Computed values

When the Fe-Co-Ni compound Fe$_2$CoNi$_2$ (R$\bar{3}$m) is calculated with MEAM (force field), the lowest optical phonon at the zone centre (negative if imaginary) is 79.08 cm⁻¹. When rock-salt ZnO (Fm-3m) (-1% uniaxial strain along [110]) is calculated with PBEsol+D3, the energy relative to the unstrained cell is 1.363 meV/atom and the uniaxial stress, positive in tension is -2.860 GPa. We ran DFT-r2SCAN on RuTiO4 (Cmmm) and found that its density of states within about 0.2 eV of the Fermi level is 0.392 states/eV per atom, its spin polarisation near the Fermi level is -90.38 % and its largest spin moment on one atom is 1.143 μB. We ran DFT-PBEsol on the magnesium copper gallium oxide Mg$_4$CuGaO$_6$ (P2/m) and found that its calculated band gap is 0.49 eV. Experimentally, Li2O (Fm-3m) has a volume of 8.26 Å³/atom (diffraction). When the lithium oxide Li$_2$O (Pn$\bar{3}$m) is calculated with WC, the volume is 12.3 Å³ per atom. In experiments on CdSe (P63mc), the volume is 28.05 Å³/atom (diffraction). When cadmoselite (CdSe) is calculated with DFT (LDA), the volume is 27.6 Å³ per atom. We ran DFT-r2SCAN on AuFeTe2 (P-3m1) and found that its net moment is 0.00 μB per atom. We ran PBE+D2 on the yttrium aluminum nitride YAl$_2$N$_3$ (P$\bar{3}$m1) and found that its calculated smallest direct gap is 1.331 eV. We ran DFT-PBEsol on the Tc-Al compound Tc$_2$Al (I4/mmm) (-2.25% [001] uniaxial strain, lateral dimensions fixed) and found that its mean distance to the nearest neighbour is 2.583 Å, its shortest distance from Tc to its first shell of neighbours is 2.571 Å and its longest distance from Tc to its first shell of neighbours is 3.127 Å. Experiment gives NbAs (I41md) a volume of 17.39 Å³/atom (diffraction). We ran PET-OMat-S (machine-learned potential) on the niobium arsenide NbAs (I4$_1$md) and found that its volume is 17.9 Å³ per atom. When CrNiSe2 (P-3m1) is calculated with DFT-PBE (remark: doubtful), the net moment is 0.56 μB per atom. When the niobium tungsten sulfide NbWS$_4$ (P$\bar{6}$m2) (+4.5% (0001) biaxial strain) is calculated with r2SCAN+D3(BJ)-ATM, the volume is 20.4 Å³ per atom. We ran PBE+U on the europium iron boride Eu$_4$Fe$_3$B$_6$ (R$\bar{3}$m) and found that its largest spin moment on one atom is 6.770 μB. We ran DFT (LDA) on GeSn$_6$C (Pm) (remark: without LO-TO splitting) and found that its top optical phonon is 567 cm⁻¹. When InTaS$_2$Se$_2$ (Pm) is calculated with r2SCAN+D3(BJ), the calculated smallest direct gap is 0.552 eV. We ran DFT-PBE on Sn5S4Se (Immm) (-1% biaxial strain in the (001) plane) and found that its lattice constant a is 4.122 Å, its lattice constant b is 5.839 Å, its lattice constant c is 20.97 Å, its density is 5.271 g/cm³, its mean distance to the nearest neighbour is 2.914 Å and its shortest distance from Se to its first shell of neighbours is 2.920 Å. When GeCSi10 (Cm) (+3.38% shear strain between [010] and [001]) is calculated with DFT-PBE (remark: doubtful: the gap is so narrow that the bands may be crossed or inverted), the calculated band gap is 0.06 eV. We ran DFT-r2SCAN on NaLaHfSnO6 (I-4) (+1.6% uniaxial strain along [110]) (remark: doubtful) and found that its hole mass (harmonic mean over directions) is 1.822 m_e. When ordered PbHf$_{0.5}$Ti$_{0.5}$O$_3$ (I4mm) (5 GPa) is calculated with DFT-PBEsol, the volume is 12.7 Å³ per atom. When ordered InP$_{0.25}$As$_{0.75}$ (Pmm2) (+3.6% biaxial strain parallel to (001), zero out-of-plane strain) is calculated with DFT-PBE, the energy relative to the unstrained cell is 23.70 meV/atom and the mean in-plane stress, positive in tension is 3.410 GPa. Experimentally, LiNbO3 (R3c) has a volume of 10.62 Å³/atom (293 K, diffraction). When ferroelectric LiNbO$_3$ is calculated with DFT-PBEsol, the volume is 10.6 Å³ per atom. When the tungsten silicide W$_2$Si (Ibam) is calculated with PET-OMat-S (machine-learned potential), the energy of formation is -0.14 eV per atom. In the lab, PtSe2 (P-3m1) shows a volume of 20.18 Å³/atom (diffraction). We ran PBE+D3(BJ) on 1T-PtSe2 (P-3m1) and found that its volume is 19.8 Å³ per atom. We ran rSCAN on HfGe$_2$Si$_3$N$_8$ (C2) (-2% (001) biaxial strain) and found that its mean electron mass is 0.47 electron masses. When the scandium indium gallium oxide ScIn$_2$GaO$_6$ (R3) is calculated with DFT-PBE, the volume is 12.1 Å³ per atom. We ran DFT-r2SCAN on the cobalt titanium silicide Co$_3$Ti$_2$Si$_4$ (P$\bar{3}$m1) (with the lattice vectors of Co$_3$V$_2$Si$_4$) and found that its calculated band gap is 0.00 eV. When SiC (P63mc) is measured, the band gap is 3.0 eV (6H, 300 K). When 6H-SiC (P63mc) is calculated with rev-vdW-DF2, the calculated band gap is 2.05 eV. We ran EAM (force field) on the Cu-Al compound CuAl (P$\bar{6}$m2) (uniaxial strain ε = -1.5% along [0001]) (remark: without LO-TO splitting) and found that its top optical phonon is 307 cm⁻¹. In the lab, WO3 (P21/c) shows an electron mass of 0.9 m_e (298 K, approximate value). We ran DFT-PBE on WO3 (Cmcm) and found that its mean electron mass is 0.40 electron masses. We ran HSE06@PBE on AlB$_5$P$_6$ (Cm) (uniaxial strain ε = -1.6% along [100]) and found that its calculated band gap is 1.53 eV. Experimentally, CO2 (dry ice, Pa-3) has a density of 1560 kg/m³. We ran DFT-PBE on alpha-cristobalite-like CO2 (P41212) and found that its density is 3.111 g/cm³, its mean distance to the nearest neighbour is 1.380 Å, its lattice constant a is 4.075 Å, its lattice constant c is 5.659 Å and its mean distance from the C site to its 4 nearest neighbours is 1.405 Å. We ran DFT-PBEsol on ordered Ge$_{0.25}$Si$_{0.75}$C (P3m1) (-1.5% (0001) biaxial strain) and found that its lowest optical phonon at the zone centre (negative if imaginary) is 145.9 cm⁻¹ and its mean electronic relative permittivity is 7.306.